First-principles data

orthorhombic Cu2SiS3 in Cmc21, substitutional Co impurity at the Si site (Co(Si)), with 25% cobalt by PBEsol+U (remark: doubtful: the moment doesn't fit the electron count, so bands are partly filled on this k-mesh) => calculated widest gap near the Fermi level 0.366 eV, calculated gap between filled and empty levels 0.000 eV; vs measured: undoped Cu2SiS3 (Cc): band gap = 2.56 eV (powder)
w-indium mononitride by M05-2X => calculated widest gap near the Fermi level 3.518 eV, calculated gap between filled and empty levels 3.518 eV; vs measured: band gap = 0.7 eV (300 K, direct)